* indium hydroxide [Cc, no. 9]: r2SCAN+rVV10 atomic volume 9 Å^3/atom
* FeBe3 [P63/mmc, no. 194]: DFT-PBE atomic volume 8 Å^3/atom
* Ti3MoSi8 [C222, no. 21]: DFT-r2SCAN atomic volume 14 Å^3/atom
* Mg12ZrAl16 [I-43m, no. 217]: DFT-PBEsol atomic volume 19 Å^3/atom
* TiTcO4 [I41md, no. 109]: DFT-r2SCAN atomic volume 11 Å^3/atom
* BaTaS3 [P63/mmc, no. 194]: HSEsol atomic volume 23 Å^3/atom [measured: volume = 23.31 Å³/atom (diffraction)]
* LiAc2Si2O7 [P-421m, no. 113]: DFT-r2SCAN atomic volume 14 Å^3/atom
* copper gallium sulfide [Pmc21, no. 26]: DFT-r2SCAN atomic volume 19 Å^3/atom [measured: CuGaS2 (I-42d): volume = 18.75 Å³/atom (diffraction)]